First-principles data

Calculations on Ga₃InNAs₃ (No. 25) with HSE06 yield a volume of 20.7 Å³ per atom.

Calculations on Hf₂GeTiO₈ (No. 35) with r²SCAN yield a volume of 11.2 Å³ per atom.

Calculations on SiC (silicon carbide) (No. 136) (-1% strain applied along the [100] axis) with GFN1-xTB (tight binding) yield a volume of 11.8 Å³ per atom. Experimentally, unstrained SiC (R3m) has a volume of 10.33 Å³/atom (diffraction).

With HISS+SOC, we obtain for HfAgPtZn (No. 119) a volume of 16.7 Å³ per atom.

Calculations on IrO₂ (iridium oxide) (No. 136) (+1% strain applied along the [100] axis) with revTPSS yield a volume of 10.8 Å³ per atom. Experiment gives unstrained IrO2 (P42/mnm) a volume of 10.68 Å³/atom (diffraction).

Calculations on Ag₂AuTlTiS₄ (No. 111) with TPSS yield a volume of 26.1 Å³ per atom.

With SevenNet-0 (machine-learned potential), we obtain for CuPtF₆ (No. 148) (+2% strain applied along the [0001] axis) a volume of 13.0 Å³ per atom. In the lab, unstrained CuPtF6 (P-1) shows a volume of 12.28 Å³/atom (diffraction).

Calculations on SrRh₄P₃ (No. 123) with PBEsol yield a volume of 16.2 Å³ per atom.

Calculations on Ba₂SrCaO₈ (No. 71) with r²SCAN yield a volume of 15.0 Å³ per atom.

Calculations on MgTe (magnesium telluride) (No. 160) with LDA yield a volume of 32.3 Å³ per atom. Measurements on MgTe (P63mc) find a volume of 32.42 Å³/atom (diffraction).

Calculations on Ba₂Bi₂O₂Te₃ (No. 12) with SevenNet-0 (machine-learned potential) yield a volume of 31.4 Å³ per atom.

With AM05, we obtain for zinc-blende CdSe (F-43m) (-0.8% uniaxial strain along [111]) a volume of 28.6 Å³ per atom. Experimentally, unstrained CdSe (P63mc) has a volume of 28.05 Å³/atom (diffraction).

With PBEsol, we obtain for CaGa₂Te₄ (No. 66) a volume of 30.2 Å³ per atom.

Calculations on Mg₃Zn₃S₂Se₂Te₂ (No. 1) with r²SCAN yield a volume of 25.3 Å³ per atom.

With PET-OMat-S (machine-learned potential), we obtain for Ni4N (Pm-3m) (-2.4% biaxial strain in the (001) plane) a volume of 10.0 Å³ per atom.

Calculations on VPd₂Cu (No. 123) with PET-OMAD-S (machine-learned potential) yield a volume of 13.3 Å³ per atom.

Calculations on In₂Al₃GaAs₄P₂ (No. 8) with HSE06 yield a volume of 23.8 Å³ per atom.

With mBEEF, we obtain for SrWS₄ (No. 88) a volume of 27.5 Å³ per atom.

With LDA, we obtain for Na₃Cl₂Br (No. 164) a volume of 21.7 Å³ per atom.

Calculations on Si₅CGe₄ (No. 119) (at a pressure of 6 GPa) with HSE12s yield a volume of 17.7 Å³ per atom.

With HSE06, we obtain for NbPt₃ (No. 221) a volume of 15.5 Å³ per atom. When NbPt3 (P21/m) is measured, the volume is 15.35 Å³/atom (diffraction).

With PET-MAD-S 1.6 (machine-learned potential), we obtain for CsK₂BiF₆ (No. 146) (at a pressure of 1.5 GPa) a volume of 20.4 Å³ per atom.

Calculations on Mn₃Pd₂ (No. 123) with PET-OMat-S (machine-learned potential) (remark: not the ground state) yield a volume of 14.7 Å³ per atom.

Calculations on CaAgSeCl (No. 166) with LDA yield a volume of 22.6 Å³ per atom.